With SevenNet-l3i5 (machine-learned potential), we obtain for Co3Pt2Ni3 (P-4m2) a ΔH_f of -0.07 eV atom⁻¹. With PBEsol+D3(BJ), we obtain for In2Ga2SSe3 (P3m1) (remark: doubtful: it includes the strain energy of another functional's geometry) a ΔH_f of -0.49 eV atom⁻¹. With PBE, we obtain for CaSrZr2O6 (P4/mmm) (remark: doubtful: it includes the strain energy of another functional's geometry) a ΔH_f of -3.19 eV atom⁻¹. Calculations on NaLiTa2O6 (Cmmm) with PBEsol yield a ΔH_f of -2.71 eV atom⁻¹. With r2SCAN, we obtain for SrCaCd4Sb4 (C2/m) a ΔH_f of -0.62 eV atom⁻¹. With vdW-DF-C09, we obtain for Ti2Co2GeSi (Pmn21) (remark: doubtful: it includes the strain energy of another functional's geometry) a ΔH_f of -0.76 eV atom⁻¹. With LDA, we obtain for Y2HfSiO7 (Cm) a ΔH_f of -3.73 eV atom⁻¹. Calculations on Au5CoSn6 (P-3m1) with PBEsol yield a ΔH_f of -0.19 eV atom⁻¹. With PBE, we obtain for Ba2BiIrO6 (Fm-3m) a ΔH_f of -1.71 eV atom⁻¹. Calculations on Cs4ClBr3 (Cmmm) with PBE yield a ΔH_f of -1.88 eV atom⁻¹. With PBE, we obtain for W3NbO8 (P2/m) a ΔH_f of -2.00 eV atom⁻¹. With PW91, we obtain for Na2ScTe2F (Cmmm) a ΔH_f of -1.55 eV atom⁻¹. When CdAl2O4 (phase not stated) is measured, the formation enthalpy is -2.8413 eV/atom (298 K). Calculations on CdAl2O4 (Pnma) with r²SCAN+rVV10 (remark: doubtful: it includes the strain energy of another functional's geometry) yield a ΔH_f of -2.69 eV atom⁻¹. Calculations on SnGe (P63/mmc) with PBEsol yield a ΔH_f of 0.15 eV atom⁻¹. Calculations on Ta3SbSe10 (P4mm) with PBE yield a ΔH_f of -0.12 eV atom⁻¹. Calculations on Sr3Ti2NbO9 (P4/mmm) with r2SCAN (remark: doubtful: it includes the strain energy of another functional's geometry) yield a ΔH_f of -3.34 eV atom⁻¹. Calculations on As4SeS (Pc) with rev-vdW-DF2 yield a ΔH_f of 0.04 eV atom⁻¹. Calculations on GaBNP (Pmm2) with PET-OMat-S (machine-learned potential) (remark: doubtful: it includes the strain energy of another functional's geometry) yield a ΔH_f of 0.45 eV atom⁻¹. With PBEsol, we obtain for Cd4MgSe2Te3 (Imm2) a ΔH_f of -0.53 eV atom⁻¹. With PBEsol, we obtain for WVS4 (P-6m2) (remark: doubtful: it includes the strain energy of another functional's geometry) a ΔH_f of -1.03 eV atom⁻¹. Calculations on Al4P3Sb (Amm2) with PBEsol (remark: doubtful: it includes the strain energy of another functional's geometry) yield a ΔH_f of -0.39 eV atom⁻¹. In experiments on Ge3N4 (phase not stated), the formation enthalpy is -15.1 kcal/mol, or -0.0935 eV/atom (298 K). Calculations on spinel Ge3N4 with PBE yield a ΔH_f of 0.08 eV atom⁻¹. With r²SCAN+rVV10, we obtain for HfZrTiN3 (P3m1) (remark: doubtful: it includes the strain energy of another functional's geometry) a ΔH_f of -2.04 eV atom⁻¹. Calculations on YInAl2N4 (Pmmm) with PBEsol yield a ΔH_f of -0.77 eV atom⁻¹. Calculations on Ru4Rh2CoNiAl8 (Cmmm) with PBEsol yield a ΔH_f of -0.77 eV atom⁻¹. In the lab, ZrTiO4 (orthorhombic alpha-PbO2 type, disordered, Pbcn) shows a formation enthalpy of -2015 kJ/mol, or -3.481 eV/atom (powder, 298 K, oxide-melt solution calorimetry with tabulated oxide enthalpies). With PBE, we obtain for ZrTiO4 (P-4m2) a ΔH_f of -3.12 eV atom⁻¹. With LDA+SOC, we obtain for SnBi2Se2Te2 (R3m) (remark: doubtful: it includes the strain energy of another functional's geometry) a ΔH_f of -0.25 eV atom⁻¹. Calculations on SiGe (I-4m2) with LDA yield a ΔH_f of 0.30 eV atom⁻¹. With PBE, we obtain for Sn2GePb (Pm) a ΔH_f of 0.13 eV atom⁻¹. Calculations on Ti3Cu2Ag (Pmmn) with PW91 yield a ΔH_f of -0.09 eV atom⁻¹. With rev-vdW-DF2, we obtain for AgInClBr (Amm2) a ΔH_f of -0.67 eV atom⁻¹. Calculations on Zr2Hf3 (R-3m) with PBEsol yield a ΔH_f of 0.13 eV atom⁻¹.